First-principles data

When a platinum substitutional in hexagonal close-packed Ni (4.17% Pt-doped) is calculated with PBEsol, the density of states N(E) averaged over approximately E_F ± 0.4 eV is 1.658 states/eV per atom, the DOS spin polarization near E_F is -66.44 %, the total magnetization of the cell is 14.74 μB and the highest spin moment of any atom is 0.657 μB. When tetragonal strontium hafnium ruthenium oxide (Sr₂HfRuO₆) (I4/m, tetragonal) is calculated with PBE, the mass density is 6.960 g/cc, the mean distance to the closest neighbouring atom is 2.138 Å, the lattice parameter a is 5.685 Å, the unit-cell edge length c is 8.131 Å, the average distance d_avg from Ru to the 6 nearest atoms is 2.001 Å and the average distance d_avg from Hf to the 6 nearest atoms is 2.065 Å. We ran PBE on B1 ZnO and found that its enthalpy of formation is -1.3 eV/atom. In the lab, ZnO (zincite, P63mc) shows a formation enthalpy of -348 kJ/mol (298 K). We ran r2SCAN+D3(BJ)-ATM on the (110) surface plane of body-centered cubic Mo (thickness t = 6.6 Å) and found that its γ_surf is 3.4 J/m². In the lab, Mo (bcc, Im-3m) shows a mean surface energy of 2.2 J/m². When a neutral vacancy on the selenium sublattice in trigonal manganese selenide (MnSe) (P3̄m1, trigonal) (cell size N_atoms = 36) is calculated with PBEsol, the computed energy separation between the highest filled and lowest empty states is 0.000 eV. We ran rev-vdW-DF2 on a freestanding sheet of hexagonal BAs (P6₃/mmc, hexagonal) (thickness 1 layer) and found that its conduction band minimum below the vacuum level is 4.3 eV. We ran PBE on the (112̄0) surface plane of trigonal Ga₂SiTe (P3m1, trigonal) (thickness t = 8.3 Å) and found that its mean distance to the closest neighbouring atom is 2.502 Å, its slab thickness between the outermost nuclei is 6.975 Å and its shortest interatomic distance is 2.396 Å. We ran PET-OMat-S (machine-learned potential) on the (100) surface plane of orthorhombic ordered W₀.₅Mo₀.₅Si₂ (Cmmm, orthorhombic) (thickness t = 11.2 Å) and found that its γ_surf is 2.0 J/m². We ran r2SCAN on S substituting for N in VN (P63/mmc) (5.56% S) and found that its density of states N(E) averaged over approximately E_F ± 0.4 eV is 0.506 states/eV per atom. When a neutral vacancy on the selenium sublattice in monoclinic ordered MgSe₀.₂₅Te₀.₇₅ (Cm, monoclinic) (32-atom host supercell, chemical potentials taken from the elemental phases) is calculated with PET-OMat-S (machine-learned potential), the ΔE_f is 4.1 eV. We ran r2SCAN on a neutral interstitial hydrogen atom in rock-salt EuO (cell size N_atoms = 32) (remark: doubtful) and found that its density of states N(E) averaged over approximately E_F ± 0.4 eV is 0.639 states/eV per atom and its DOS spin polarization near E_F is 86.76 %. We ran PBEsol on the (112̄0) surface plane of rhombohedral In₂Al₃P₄As (R3m, rhombohedral) (thickness t = 6.0 Å) and found that its conduction band minimum below the vacuum level is 5.0 eV. When rhombohedral cadmium chloride (CdCl₂) (R3̄m, rhombohedral) is calculated with r2SCAN+D3(BJ), the computed min. direct gap is 4.259 eV. In experiments on it, the band gap is 6.4 eV (single crystal, near-normal-incidence reflectance). We ran r2SCAN on a neutral native titanium interstitial in tetragonal yttrium titanium aluminum carbide (Y₃Ti₃Al₂C₂) (P4mm, tetragonal) (cell size N_atoms = 30) and found that its density of states N(E) averaged over approximately E_F ± 0.4 eV is 0.717 states/eV per atom. When a neutral interstitial hydrogen atom in tetragonal ordered HgTe₀.₅Se₀.₅ (P4̄m2, tetragonal) (32-atom host supercell, chemical potentials taken from the elemental phases) is calculated with PBE, the ΔE_f is 0.6 eV. When rhombohedral Hf₂CO (R3̄m, rhombohedral) is calculated with MACE-MPA-0 (machine-learned potential), the volume per atom is 12 Å³ per atom. We ran PBE0@PBE on the (110) surface of SrCO3 (Pnma) (11.2 Å film) and found that its computed E_g is 5.9 eV. We ran PBE on the (010) surface plane of orthorhombic ordered Hf₀.₅Ti₀.₅Ge (Amm2, orthorhombic) (thickness t = 7.6 Å) and found that its work function Φ is 3.9 eV. When orthorhombic Ru₂IrAg intermetallic (Pmmm, orthorhombic) is calculated with PET-OMAD-S (machine-learned potential) (remark: without LO-TO splitting), the highest-frequency Γ mode without LO–TO splitting is 222 cm⁻¹. When hexagonal NaBaBi intermetallic (P6̄2m, hexagonal) is calculated with PBEsol, the volume per atom is 36 Å³ per atom. Experiment gives NaBaBi (P-62m) a volume of 36.16 Å³/atom (diffraction). We ran PBEsol+D3 on a neutral Al vacancy (site 3 of 3) in BaSrAl8 (C2/m) (30-atom cell, from the pure elements) (remark: doubtful: it includes the strain energy of another functional's geometry) and found that its ΔE_f is 1.4 eV. We ran LDA on a sheet of r-BN (R3m) (3 layers) (remark: doubtful) and found that its conduction band minimum below the vacuum level is 1.8 eV. In experiments on BN (cubic, F-43m), the electron affinity is -0.3 eV. We ran PBEsol on the (110) surface plane of orthorhombic scandium indium aluminum nitride (ScInAl₂N₄) (Imma, orthorhombic) (thickness t = 4.3 Å) and found that its mean distance to the closest neighbouring atom is 2.064 Å, its slab thickness between the outermost nuclei is 2.383 Å and its shortest interatomic distance is 2.000 Å. We ran LDA on the (110) surface plane of tetragonal indium lithium oxide (InLiO) (P4/mmm, tetragonal) (thickness t = 4.1 Å) and found that its mean distance to the closest neighbouring atom is 2.098 Å, its slab thickness between the outermost nuclei is 2.333 Å and its shortest interatomic distance is 2.040 Å.